Computed values

PBEsol run on L10 NiFe (space group P4/mmm), at 1.5 GPa finished: volume = 11 Å³/atom; vs measured: NiFe (P4/mmm) at ambient pressure: volume = 11.49 Å³/atom (diffraction)
LDA run on hexagonal InAlO₃ (space group P6₃/mmc, hexagonal) finished: volume = 11 Å³/atom
PBE+D3(BJ) run on Pt4SSe4Te3 (space group Pm) finished: volume = 21 Å³/atom
PET-MAD-S 1.6 (machine-learned potential) run on Ba2TiSnO6 (space group P4mm), +0.5% biaxial strain in the (001) plane finished: volume = 14 Å³/atom
PBEsol run on Pb2Cd2SnTe5 (space group R3m) finished: volume = 30 Å³/atom
PBE run on zinc-blende carborundum finished: volume = 11 Å³/atom; vs measured: volume = 10.35 Å³/atom (diffraction)
PET-OMat-S (machine-learned potential) run on cubic WMn₂Sn (space group Fm3̄m, cubic) finished: volume = 14 Å³/atom; vs measured: volume = 15.75 Å³/atom (diffraction)
PBE+D3(BJ) run on SnGeSe4 (space group P-3m1), +2% biaxial strain in the (0001) plane finished: volume = 24 Å³/atom
PET-OMat-S (machine-learned potential) run on rhombohedral Mn₂Ag₄GaSn (space group R3̄m, rhombohedral) finished: volume = 18 Å³/atom
PBE run on trigonal GaAlAsSb (space group P3m1, trigonal) finished: volume = 27 Å³/atom
PET-MAD-S 1.6 (machine-learned potential) run on orthorhombic Ni₂Ag₃Cu₂Ga (space group Pmmm, orthorhombic), 9 GPa finished: volume = 13 Å³/atom
r²SCAN run on In6GaNAs6 (space group R3m) finished: volume = 26 Å³/atom